Computed values

| formula | symmetry | system | functional | remark | result | measured |
|---|---|---|---|---|---|---|
| BiAg | P6_3/mmc, No. 194 | - | DFT (PBEsol) | - | average volume per atom 24.8 Å^3/atom | - |
| LiScPb2O6 | P-31m | - | DFT (r2SCAN) | - | hole effective mass (harmonic mean over directions) 1.349 m_0 | - |
| NbTaLa2O8 | C2, No. 5 | biaxial ε_∥ = -1.6%, (100) plane | hybrid DFT (HSE06) | - | a-axis length 7.219 angstrom; lattice parameter b 11.30 angstrom; cell parameter along the c axis 5.078 angstrom; calculated density 6.970 g cm⁻³; average nearest-neighbor distance 1.974 angstrom; smallest first-neighbour distance of oxygen 1.839 angstrom | - |
| Cs3Ag2I | P4/mmm | -1.5% uniaxial strain along [100] | PBEsol+D3 | - | calculated VBM–CBM gap 0.25 eV | - |
| Ni3Ag6Sn2Bi | P3m1 | - | HSE03 | - | density of electronic states g(E) within roughly 0.4 eV on either side of the Fermi level 0.305 states/eV per atom | - |
| CuTaSi | P6_3/mmc, No. 194 | - | DFT (PBEsol) | - | stiffness matrix element C33 244.1 GPa; stiffness matrix element C44 130.3 GPa; Poisson's ratio from the Hill-averaged bulk and shear moduli 0.288; polycrystalline longitudinal elastic wave velocity v_l 5.581 km/s; transverse elastic wave velocity in the polycrystal 3.045 km/s; Debye temperature Θ_D from the average sound velocity 420.0 K | - |
| CoIr2Nb | Amm2, No. 38 | - | DFT (PBEsol) | - | average volume per atom 13.8 Å^3/atom | - |
| Ir7Hf | Fm-3m, No. 225 | - | hybrid DFT (HSE06) | - | formation energy per atom -0.48 eV per atom | - |
| Ga2Cu2STe3 | Pc, No. 7 | ordered P1 structure with 42% unlike-atom pairs | MACE-MPA-0 (machine-learned potential) | - | compression modulus 49 GPa | - |
| Zn2CuMgO4 | I-42m, No. 121 | - | PBEsol+U | - | density of electronic states g(E) within roughly 0.2 eV on either side of the Fermi level 0.516 states/eV per atom; spin polarisation near the Fermi level -99.99 %; largest local spin magnetic moment μ_spin 0.565 μB | - |
| GaCrInF6 | C2, No. 5 | - | PET-OMat-S (machine-learned potential) | without LO-TO splitting | ω_max(Γ) 475 cm⁻¹ | - |
| Al3Cu5Ag4 | P3m1, No. 156 | - | DFT (LDA) | doubtful: it includes the strain energy of another functional's geometry | formation energy per atom -0.06 eV per atom | - |
| 36H-SiC | - | -2.25% (0001) biaxial strain, out-of-plane dimension fixed | hybrid DFT (HSE06) | - | calculated VBM–CBM gap 2.63 eV | unstrained SiC (3C): band gap 2.3 eV (indirect; same value listed for 0 K and room temperature) |
| Ir2Pd3RuSi3 | Imm2, No. 44 | - | HSE12s+SOC | doubtful: it includes the strain energy of another functional's geometry | E − E(Amm2 ordering) -0.034 meV/atom | - |
| GaPt6Mg | P4/mmm, No. 123 | - | DFT (PBEsol) | - | average volume per atom 14.8 Å^3/atom | - |
| In5NAs4 | I4/mmm, No. 139 | - | DFT (r2SCAN) | - | density of electronic states g(E) within roughly 0.2 eV on either side of the Fermi level 0.427 states/eV per atom | - |
| MnIr | P4/mmm, No. 123 | - | RPA@PBEsol | doubtful: it includes the strain energy of another functional's geometry | formation energy per atom -0.24 eV per atom | - |
| Ir2FeMo | P4/mmm, No. 123 | -1.2% axial strain in the [001] direction | DFT (PBEsol) | - | density of electronic states g(E) within roughly 0.2 eV on either side of the Fermi level 0.768 states/eV per atom; average Fermi velocity 3.991 10⁵ m/s; E_strained − E_unstrained 2.674 meV/atom; uniaxial stress (tension positive) -5.204 GPa | - |
| NiAs-type TiTe | - | - | N12 | - | average volume per atom 19.7 Å^3/atom | volume 20.34 Å³/atom (diffraction) |
| wurtzite-stannite CdCu2SiS4 | - | - | hybrid DFT (HSE06) | - | onset energy of strong light absorption (abs. coeff. 10/μm) 3.990 eV; 589 nm reflectivity 18.22 %; index of refraction at 589 nm 2.490; imaginary refractive index (589 nm) 0.000; index of refraction at 193 nm 2.576; imaginary refractive index (193 nm) 1.433 | - |
| Fe5WSi4 | P4/mmm | - | hybrid DFT (HSE06) | - | density of electronic states g(E) within roughly 0.2 eV on either side of the Fermi level 0.181 states/eV per atom; Hill shear modulus 153.3 GPa; E_Hill 393.6 GPa; stiffness matrix element C11 588.8 GPa; stiffness matrix element C12 148.6 GPa; stiffness matrix element C13 179.6 GPa | - |
| GaInSc2O6 | R3, No. 146 | ordered R3 structure with 33% unlike-atom pairs | TPSS | doubtful: it includes the strain energy of another functional's geometry | formation energy per atom -2.60 eV per atom | - |
| Ga2Al4AsBi5 | P3m1, No. 156 | biaxial ε_∥ = +2%, (11-20) plane | DFT (r2SCAN) | - | E_strained − E_unstrained 6.824 meV/atom; mean in-plane stress (negative in compression) 1.855 GPa | - |
| NbAl8 | I4/mmm | - | PET-OMat-S (machine-learned potential) | - | formation energy per atom -0.08 eV per atom | - |
| ZnCuScMg | P4_2/mmc, No. 131 | - | PET-MAD-S 1.6 (machine-learned potential) | - | E − E(F-43m ordering) 63.48 meV/atom | - |
| Ni2Co2Fe3Mn3 | P4mm, No. 99 | biaxial ε_∥ = -1.5%, (001) plane | PBEsol+DMFT | - | largest local d moment surviving at long times in the paramagnet 1.597 μB; largest unscreened (instantaneous) d-shell local moment 2.364 μB; quasiparticle mass enhancement 1/Z 2.398 | - |
| MoF3 | Pm-3m, No. 221 | - | DFT (LDA) | - | net spin moment 0.00 Bohr magnetons per atom | - |
| Bi2Sc2Rb2S | I4/mmm, No. 139 | fixed Cs2Sc2Bi2S cell | rVV10 | - | calculated VBM–CBM gap 0.00 eV | - |
| ZrHfO2Se2 | Pmm2, No. 25 | pressure: 4 GPa | DFT (PBEsol) | - | average volume per atom 18.8 Å^3/atom | - |
| TiNaK2OF5 | I4mm, No. 107 | - | hybrid DFT (HSE06) | - | calculated smallest valence-to-conduction band gap at the same k-point 6.214 eV | - |
| MgZrGa6 | C2/m | P4/mmm order | r²SCAN+D3(BJ)-ATM | - | density of electronic states g(E) within roughly 0.4 eV on either side of the Fermi level 0.368 states/eV per atom | - |
| Pd7Ti | Fm-3m, No. 225 | pressure: 3 GPa | DFT (PBEsol) | - | compression modulus 221 GPa | - |